Calculated properties

## Ge1 Nb1 Si1 V1 [No. 47]
PET-MAD-S 1.6 (machine-learned potential) results
shear modulus (VRH average): 57.29 GPa
VRH-averaged elastic modulus E: 152.6 GPa
Hill-averaged Poisson ratio: 0.331
polycrystalline longitudinal elastic wave velocity vl: 5.820 km s⁻¹
polycrystalline transverse sound velocity: 2.923 km s⁻¹
θD from the mean sound velocity: 394.5 K

## Ca3 O1 Sn1 [No. 221], on the lattice of Sr3SnO
MACE-MPA-0 (machine-learned potential) results
shear modulus (VRH average): 26.02 GPa
VRH-averaged elastic modulus E: 57.43 GPa
elastic tensor component C11: 46.05 GPa
elastic tensor component C12: 13.21 GPa
elastic tensor component C44: 35.42 GPa
Hill-averaged Poisson ratio: 0.104

## As2 Mn1 O6 [No. 162]
DFT (PBE) results
shear modulus (VRH average): 62.90 GPa
VRH-averaged elastic modulus E: 163.4 GPa
elastic tensor component C11: 314.2 GPa
elastic tensor component C12: 134.4 GPa
elastic tensor component C13: 62.19 GPa
elastic tensor component C33: 164.0 GPa

## Ga2 In1 N3 [No. 156]
DFT (PBEsol) results
shear modulus (VRH average): 79.30 GPa
VRH-averaged elastic modulus E: 204.8 GPa
elastic tensor component C11: 286.6 GPa
elastic tensor component C12: 102.4 GPa
elastic tensor component C13: 87.53 GPa

## ordered Zn₀.₄Cd₀.₄Hg₀.₂Se [No. 156]
PET-MAD-S 1.6 (machine-learned potential) results
shear modulus (VRH average): 18.42 GPa
VRH-averaged elastic modulus E: 49.38 GPa
elastic tensor component C11: 74.19 GPa
elastic tensor component C12: 38.78 GPa
elastic tensor component C13: 35.48 GPa
elastic tensor component C33: 98.11 GPa

## AlGa3N4 [Pm-3m]
DFT (PBE) results
shear modulus (VRH average): 152.5 GPa
VRH-averaged elastic modulus E: 371.7 GPa
elastic tensor component C11: 334.6 GPa
elastic tensor component C12: 162.6 GPa
elastic tensor component C44: 223.9 GPa

## In1 N4 Y3 [No. 221], on the lattice of Sc3InN4
DFT-LDA results
shear modulus (VRH average): 177.8 GPa
VRH-averaged elastic modulus E: 462.1 GPa
elastic tensor component C11: 798.5 GPa
elastic tensor component C12: 178.0 GPa
elastic tensor component C44: 120.2 GPa

## Al1 In3 N1 Sb3 [No. 160]
PET-OMat-S+D3(BJ) (machine-learned potential) results
remark: doubtful: the cell is unstable against strain in DFT
shear modulus (VRH average): 16.38 GPa
VRH-averaged elastic modulus E: 44.24 GPa
elastic tensor component C11: 72.50 GPa
elastic tensor component C12: 29.66 GPa
elastic tensor component C13: 37.83 GPa
elastic tensor component C33: 93.46 GPa

## fcc Ir [Fm-3m]
CHGNet 0.3.0 (machine-learned potential) results
shear modulus (VRH average): 76.33 GPa
VRH-averaged elastic modulus E: 213.5 GPa
elastic tensor component C11: 432.4 GPa
elastic tensor component C12: 309.7 GPa
elastic tensor component C44: 88.32 GPa
Hill-averaged Poisson ratio: 0.399
lab value: shear modulus = 209 GPa (polycrystal, 298 K), Young's modulus = 517 GPa, C11 = 580 GPa (single crystal, 300 K), C12 = 252 GPa (0 K), C44 = 270 GPa (0 K), Poisson's ratio = 0.26

## Cd1 S1 [No. 186], on the lattice of CdSe
DFT (PBE) results
shear modulus (VRH average): 18.01 GPa
VRH-averaged elastic modulus E: 44.30 GPa
elastic tensor component C11: 53.03 GPa
elastic tensor component C12: 17.14 GPa
elastic tensor component C13: 12.24 GPa
lab value: unstrained Cd1 S1 (P63mc): shear modulus = 15 GPa, Young's modulus = 45 GPa, C13 = 46.2 GPa (single crystal, 298 K); unstrained Cd1 S1 (greenockite, P63mc): C12 = 50.4 GPa (single crystal, 298 K, constant electric field); unstrained Cd1 S1 (wurtzite, P63mc): C11 = 81 GPa (single crystal, isothermal, static bending and torsion)

## Ag2 Al4 Cu3 Ni3 [No. 156]
MACE-MPA-0 (machine-learned potential) results
shear modulus (VRH average): 28.09 GPa
VRH-averaged elastic modulus E: 78.11 GPa
elastic tensor component C11: 221.4 GPa
elastic tensor component C12: 102.8 GPa
elastic tensor component C13: 80.77 GPa
elastic tensor component C33: 136.2 GPa

## Cu1 Rh1 [No. 187]
PET-OMat-S (machine-learned potential) results
shear modulus (VRH average): 69.26 GPa
VRH-averaged elastic modulus E: 184.7 GPa
elastic tensor component C11: 311.1 GPa
elastic tensor component C12: 146.9 GPa
elastic tensor component C13: 114.7 GPa
elastic tensor component C33: 291.9 GPa

## ordered AlSe₀.₆₂₅S₀.₃₇₅ [No. 6]
PET-OMat-S+D3(BJ) (machine-learned potential) results
shear modulus (VRH average): 17.65 GPa
VRH-averaged elastic modulus E: 44.19 GPa
Hill-averaged Poisson ratio: 0.252

## ordered AlTe₀.₅Se₀.₂₅S₀.₂₅ [No. 156]
PET-OMat-S+D3(BJ) (machine-learned potential) results
shear modulus (VRH average): 15.73 GPa
VRH-averaged elastic modulus E: 39.59 GPa
elastic tensor component C11: 78.46 GPa
elastic tensor component C12: 19.56 GPa
elastic tensor component C13: 9.15 GPa
elastic tensor component C33: 35.01 GPa

## cubic perovskite MgTiO₃
DFT (PBEsol) results
shear modulus (VRH average): 91.32 GPa
VRH-averaged elastic modulus E: 236.9 GPa
elastic tensor component C11: 365.4 GPa
elastic tensor component C12: 108.9 GPa
elastic tensor component C44: 72.57 GPa

## zinc-blende ZnS [No. 216]
DFT (PBE) results
shear modulus (VRH average): 32.49 GPa
VRH-averaged elastic modulus E: 84.22 GPa
elastic tensor component C11: 95.06 GPa
elastic tensor component C12: 55.78 GPa
elastic tensor component C44: 45.52 GPa
lab value: shear modulus = 33 GPa (cubic, 293 K, polycrystal average from single-crystal data), Young's modulus = 75 GPa (zincblende), C11 = 107.9 GPa (cubic, single crystal, 298 K), C12 = 65 GPa (sphalerite, single crystal, 298 K), C44 = 43.6 GPa (cubic, single crystal)

## ordered In₀.₈₇₅Ga₀.₁₂₅Te₀.₁₂₅Se₀.₈₇₅ [No. 156]
PET-MAD-S 1.6+D3(BJ) (machine-learned potential) results
shear modulus (VRH average): 15.37 GPa
VRH-averaged elastic modulus E: 39.12 GPa
elastic tensor component C11: 68.00 GPa
elastic tensor component C12: 22.68 GPa
elastic tensor component C13: 12.75 GPa
elastic tensor component C33: 38.73 GPa

## FeCoNi [Imm2]
PET-OMat-S (machine-learned potential) results
shear modulus (VRH average): 69.76 GPa
VRH-averaged elastic modulus E: 183.8 GPa
lab value: FeCoNi (fcc, Fm-3m): shear modulus = 62.1 GPa, Young's modulus = 162.3 GPa (tensile test)

## C4 Nb1 Ti3 [No. 166]
GFN1-xTB (tight binding) results
shear modulus (VRH average): 147.0 GPa
VRH-averaged elastic modulus E: 372.1 GPa
elastic tensor component C11: 465.5 GPa
elastic tensor component C12: 161.1 GPa
elastic tensor component C13: 178.2 GPa
elastic tensor component C33: 420.2 GPa
lab value: Ti0.75Nb0.25C (alloy, Fm-3m): Young's modulus = 497 GPa (nanoindentation)

## Mo6 Ta1 Ti1 [No. 123]
SevenNet-l3i5 (machine-learned potential) results
shear modulus (VRH average): 40.65 GPa
VRH-averaged elastic modulus E: 115.0 GPa
elastic tensor component C11: 281.7 GPa
elastic tensor component C12: 195.7 GPa
elastic tensor component C13: 187.9 GPa
elastic tensor component C33: 299.2 GPa

## Al1 O6 Sc1 Y2 [No. 146]
SevenNet-l3i5 (machine-learned potential) results
shear modulus (VRH average): 68.46 GPa
VRH-averaged elastic modulus E: 179.2 GPa
elastic tensor component C11: 284.9 GPa
elastic tensor component C12: 140.3 GPa
elastic tensor component C13: 102.6 GPa
elastic tensor component C33: 190.4 GPa

## wurtzite InN [P63mc]
DFT-LDA results
remark: doubtful
shear modulus (VRH average): 54.77 GPa
VRH-averaged elastic modulus E: 146.0 GPa
elastic tensor component C11: 225.8 GPa
elastic tensor component C12: 118.4 GPa
elastic tensor component C13: 96.84 GPa
elastic tensor component C33: 237.5 GPa
lab value: C12 = 104 GPa (298 K); InN (P63mc): C11 = 225 GPa (film, grazing-incidence inelastic x-ray scattering), C13 = 108 GPa (film, grazing-incidence inelastic x-ray scattering), C33 = 265 GPa (film, grazing-incidence inelastic x-ray scattering)

## ordered In₀.₈Ga₀.₂Sb [No. 44]
PET-OMAD-S (machine-learned potential) results
shear modulus (VRH average): 20.47 GPa
VRH-averaged elastic modulus E: 52.70 GPa
Hill-averaged Poisson ratio: 0.287
Vickers hardness (empirical model): 3.091 GPa
polycrystalline longitudinal elastic wave velocity vl: 3.478 km s⁻¹
polycrystalline transverse sound velocity: 1.900 km s⁻¹

## Ge1 Ni1 Pt3 Si3 [No. 6]
SevenNet-l3i5 (machine-learned potential) results
shear modulus (VRH average): 33.72 GPa
VRH-averaged elastic modulus E: 93.92 GPa
Hill-averaged Poisson ratio: 0.393
polycrystalline longitudinal elastic wave velocity vl: 4.149 km s⁻¹
polycrystalline transverse sound velocity: 1.743 km s⁻¹
θD from the mean sound velocity: 238.1 K

## ordered Hf₀.₂₅Zr₀.₂₅Ti₀.₅Se₂ [No. 6]
MACE-MPA-0 (machine-learned potential) results
shear modulus (VRH average): 25.54 GPa
VRH-averaged elastic modulus E: 66.72 GPa

## B1 Ga1 P1 Sb1 [No. 160]
MACE-MPA-0 (machine-learned potential) results
shear modulus (VRH average): 18.77 GPa
VRH-averaged elastic modulus E: 50.34 GPa
elastic tensor component C11: 134.6 GPa
elastic tensor component C12: 70.18 GPa
elastic tensor component C13: 19.28 GPa
elastic tensor component C33: 56.87 GPa

## Sc3AlN4 [P-6m2]
MACE-MPA-0 (machine-learned potential) results
shear modulus (VRH average): 71.18 GPa
VRH-averaged elastic modulus E: 186.5 GPa
Hill-averaged Poisson ratio: 0.310
polycrystalline longitudinal elastic wave velocity vl: 8.494 km s⁻¹
polycrystalline transverse sound velocity: 4.457 km s⁻¹
θD from the mean sound velocity: 637.4 K

## scacchite (MnCl₂) [No. 166]
vdW-DF-C09 results
remark: not the ground state
shear modulus (VRH average): 14.62 GPa
VRH-averaged elastic modulus E: 37.72 GPa
elastic tensor component C11: 70.06 GPa
elastic tensor component C12: 23.99 GPa
elastic tensor component C13: 15.83 GPa
elastic tensor component C33: 35.45 GPa

## Ir9 Nb1 Ta1 Ti1 [No. 99]
MACE-MPA-0 (machine-learned potential) results
shear modulus (VRH average): 198.8 GPa
VRH-averaged elastic modulus E: 502.8 GPa
elastic tensor component C11: 581.7 GPa
elastic tensor component C12: 245.1 GPa
elastic tensor component C13: 244.0 GPa
elastic tensor component C33: 571.7 GPa

## Se1 Sn3 Te2 [No. 164]
DFT (PBEsol) results
shear modulus (VRH average): 30.65 GPa
VRH-averaged elastic modulus E: 76.25 GPa
elastic tensor component C11: 89.22 GPa
elastic tensor component C12: 22.82 GPa
elastic tensor component C13: 37.87 GPa
elastic tensor component C33: 71.25 GPa

## Co7 Fe2 Pt1 [No. 156]
PET-OMat-S (machine-learned potential) results
shear modulus (VRH average): 53.13 GPa
VRH-averaged elastic modulus E: 143.5 GPa
elastic tensor component C11: 266.4 GPa
elastic tensor component C12: 151.5 GPa
elastic tensor component C13: 82.91 GPa
elastic tensor component C33: 274.2 GPa

## InGaSb2 [P3m1]
DFT-LDA results
remark: doubtful
shear modulus (VRH average): 24.69 GPa
VRH-averaged elastic modulus E: 63.56 GPa
elastic tensor component C11: 83.68 GPa
elastic tensor component C12: 36.35 GPa
elastic tensor component C13: 26.17 GPa
elastic tensor component C33: 103.8 GPa